Computed values

* CdI2-type FeI₂: PBE+D3 (remark: D3 may have made this false) volume 29.9 Å³ per atom
* B1 CaSe: BEEF-vdW bulk modulus 45 GPa; vs experiment: bulk modulus 51 GPa (equation of state)
* Li₂ZnGe (F-43m): DFT-PBE volume 14.7 Å³ per atom; vs experiment: volume 14.28 Å³/atom (diffraction)
* YCl₃ (C2/m): DFT-PBEsol volume 32.5 Å³ per atom; vs experiment: volume 31.05 Å³/atom (diffraction)